Cu3PtZn [C2/c]
functional: r²SCAN
crystal density: 11.80 g/cm^3
⟨dNN⟩: 2.582 Å
a-axis length: 4.541 Å
b: 13.11 Å
c lattice constant: 4.555 Å
β (conventional cell): 110.5 degrees

Sr4AuHg3 [Pmm2]
functional: r2SCAN+rVV10
V/N: 31.7 A^3/atom

InGaS3 [P61], pressure: 4.5 GPa
functional: HSE06
theoretical direct gap Eg,dir: 3.413 eV
experiment: InGaS3 (P61) at ambient pressure: band gap = 2.73 eV (imaging spectroscopic ellipsometry)

Mg2NiO3 [P-3m1]
functional: evGW@r2SCAN
theoretical bandgap energy: 6.21 eV

MgTiN2 [I-42d]
functional: MACE-MPA-0 (machine-learned potential)
min. optical phonon freq. at Γ (imag. as negative): 251.8 cm^-1

Co6AgAl2 [Fmmm]
functional: PET-OMat-S (machine-learned potential)
remark: without LO-TO splitting
highest-frequency Γ mode without LO–TO splitting: 332 cm^-1

MgCoSn2 [Cmcm]
functional: PBEsol+DMFT
maximum PM-phase persistent d-shell moment: 0.116 μB
largest instantaneous d-shell moment m_inst: 1.343 μB
quasiparticle mass renormalization: 1.252

Ru2MoCrN4 [P-6m2]
functional: AM05
N(E) within ~0.2 eV of EF: 0.789 states/eV per atom

MnPt3 [P4/mmm], ε_biax = +1.6% in the (001) plane
functional: v2-sregTM
N(E) within ~0.4 eV of EF: 0.868 states/eV per atom
maximum local spin moment: 3.474 μB
experiment: unstrained MnPt3 (Cu3Au type, Pm-3m): ordered moment = 3.64 μB (for Mn, ordered state)

Co5Al [P-62m], at 8 GPa
functional: PBEsol
net spin moment: 1.07 μB/atom

SiCl2F3I [Cmce], pressure: 0.5 GPa
functional: rVV10
remark: without LO-TO splitting
highest-frequency Γ mode without LO–TO splitting: 960 cm^-1

TiP4 [Cmmm]
functional: r2SCAN+D3(BJ)
enthalpy of formation: -0.41 eV atom⁻¹

pyrite PtN2, ε_biax = +1.6% in the (001) plane
functional: r²SCAN
direction-averaged hole mass mh (harmonic mean): 0.226 mₑ
energy relative to the unstrained structure: 11.76 meV per atom
mean in-plane normal stress in the tension-positive convention: 12.08 GPa

C2H3AgClN [P21/m]
functional: rev-vdW-DF2
median photon energy of the optical transitions: 7.816 eV

ScCoBC [Pmc21]
functional: MACE-MPA-0 (machine-learned potential)
V/N: 10.9 A^3/atom

ordered Mg2TeI1.5Br0.5 [Cm]
functional: r2SCAN+D3(BJ)
crystal density: 4.486 g/cm^3
⟨dNN⟩: 2.859 Å
a-axis length: 21.63 Å
b: 4.128 Å
c lattice constant: 7.138 Å
β (conventional cell): 109.3 degrees

Zr4ZnCdO [P-1]
functional: MACE-MPA-0 (machine-learned potential)
enthalpy of formation: -0.84 eV atom⁻¹

In3GaTe4, sheet, +0.75% uniaxial strain along a shortest lattice vector
functional: HSE06@PBE
theoretical bandgap energy: 1.86 eV

BiSbS3, 2D sheet
functional: PBEsol
direction-averaged hole mass mh (harmonic mean): 0.710 mₑ

AlB4Sb5 [Imm2]
functional: SCAN
remark: doubtful: it includes the strain energy of another functional's geometry
enthalpy of formation: 0.36 eV atom⁻¹

CdAl2Te4 [P-42m], on the lattice of ZnAl2Te4
functional: mBEEF
theoretical bandgap energy: 2.04 eV

LaSiBi2 [P4/mmm], at the lattice parameters of LaGeBi2
functional: LDA (VWN)
remark: doubtful
N(E) within ~0.2 eV of EF: 0.702 states/eV per atom
Fermi-surface average of vF: 6.182 10⁵ m/s

NiAlCl6 [C2/m], +1.5% biaxial strain in the (100) plane
functional: r2SCAN+rVV10
V/N: 21.7 A^3/atom

cubic BaTiO3 [Pm-3m], pressure: 8 GPa
functional: LDA
V/N: 11.8 A^3/atom
experiment: BaTiO3 (Pm-3m) at ambient pressure: volume = 12.86 Å³/atom (diffraction)

CdBeSeTe [R3m]
functional: PBE0
theoretical bandgap energy: 1.93 eV

PbCrF6 [Fm-3m]
functional: PBEsol
remark: without LO-TO splitting
highest-frequency Γ mode without LO–TO splitting: 614 cm^-1

Cr3Fe5 [Cmmm]
functional: PET-OMat-S (machine-learned potential)
bulk modulus: 115 GPa

CsZn4Bi3 [P4/mmm]
functional: PET-OMat-S (machine-learned potential)
elastic stiffness coefficient c44: 5.40 GPa
νH: 0.359
vL (polycrystal): 1.952 km/s
speed of sound (shear waves, polycrystal): 0.915 km/s
elastic Debye temperature θD: 96.83 K

Ag3InAl2Se6 [I212121]
functional: SG4
theoretical direct gap Eg,dir: 0.695 eV

Pu3Al [P4mm], ε_biax = +3.6% in the (001) plane, all other strains zero
functional: r²SCAN
net spin moment: 0.00 μB/atom

ZnGaSnSb3 [Imm2]
functional: PET-OMAD-S (machine-learned potential)
V/N: 30.2 A^3/atom

Y5Mo2O12 [C2/m], +1.5% uniaxial strain along [100]
functional: PBEsol
remark: doubtful: the gap is so narrow that the bands may be crossed or inverted
theoretical bandgap energy: 0.04 eV